DFT results

According to DFT (PBEsol), trigonal Sc3C2 (#164) has an elastic tensor component C33 of 86.57 GPa, an elastic tensor component C44 of 14.40 GPa and a VRH Poisson's ratio of 0.277.
At the DFT-LDA level, trigonal Sr2CdH6 (#164) shows a minimum optical phonon frequency ω_min at the Γ point (imaginary modes negative) of -211.1 cm^-1.
According to rev-vdW-DF2, rhombohedral Te2As2Se (#166) has a ΔEf of -0.1 eV atom⁻¹.
At the DFT (PBEsol) level, cubic V12Sn2SiGe (#202) shows a density of electronic states g(E) within roughly 0.4 eV on either side of the Fermi level of 1.240 states/eV per atom.
At the PBEsol+SOC level, a 2D form of cadmium dibromide (on the lattice of CdCl2) shows a calculated smallest direct gap of 3.082 eV.
According to LAK, CrSn2O6 (P42/mnm) (remark: doubtful: it includes the strain energy of another functional's geometry) has a ΔEf of -2.0 eV atom⁻¹.
At the DFT (r2SCAN) level, cubic VTaMoIr (#216) shows a calculated density of 14.26 g/cm^3, a ⟨dNN⟩ of 2.699 angstrom, a unit-cell parameter a of 6.234 angstrom and a mean distance d_avg of the 8 nearest atoms from the V site of 2.699 angstrom.
At the DFT (PBEsol) level, tetragonal TaNbZn6 (#123) shows an elastic tensor component C33 of 225.5 GPa, an elastic tensor component C44 of 104.4 GPa, a VRH Poisson's ratio of 0.257, an aggregate compressional wave velocity VP of 5.184 km s⁻¹, a vt (polycrystal) of 2.963 km s⁻¹ and a Debye temperature ΘD from the average sound velocity of 401.9 K.
At the DFT (PBEsol) level, Ba2FeMoO6 (P4/mmm) shows a V/N of 13 Å³ per atom. Measurements on Ba2FeMoO6 (Fm-3m) find a volume of 13.13 Å³/atom (diffraction).
According to hybrid DFT (HSE06), triclinic Cu2B2S3Se (#1) (C2 order with 50% unlike pairs) has a calculated band-gap energy of 2.6 eV.
At the DFT (PBEsol) level, tetragonal BaNi2As2 shows a calculated band-gap energy of 0.0 eV. Experiment gives BaNi2As2 (I4/mmm) a band gap of 0 eV (metallic, no gap).
According to vdW-DF3-opt1, CaPdCu (Imma) has a calculated band-gap energy of 0.0 eV.
At the MACE-MPA-0 (machine-learned potential) level, tetragonal Mo5Pt4Mn (#123) (remark: without LO-TO splitting) shows a highest optical phonon frequency at Γ of 211 cm^-1.
At the DFT (PBEsol) level, monoclinic Ca2GaTe4 (#11) shows a ΔEf of -0.9 eV atom⁻¹.
At the hybrid DFT (HSE06) level, hexagonal CsZnP (#187) (-1.6% uniaxial strain along [1-100]) shows a calculated smallest direct gap of 1.431 eV, a harmonic mean of the directional hole effective masses of 0.283 m₀, a strain energy per atom of 2.039 meV atom⁻¹ and a stress along the uniaxial loading direction (positive for tension) of -1.432 GPa.
According to HSE06+BSE, rhombohedral BaBi2Al2O7 (#155) (-3% uniaxial strain along [0001]) has a lowest direct exciton binding energy of 0.725 eV, an energy of the first bright exciton of 3.873 eV and a n(589 nm) with excitonic effects of 2.038.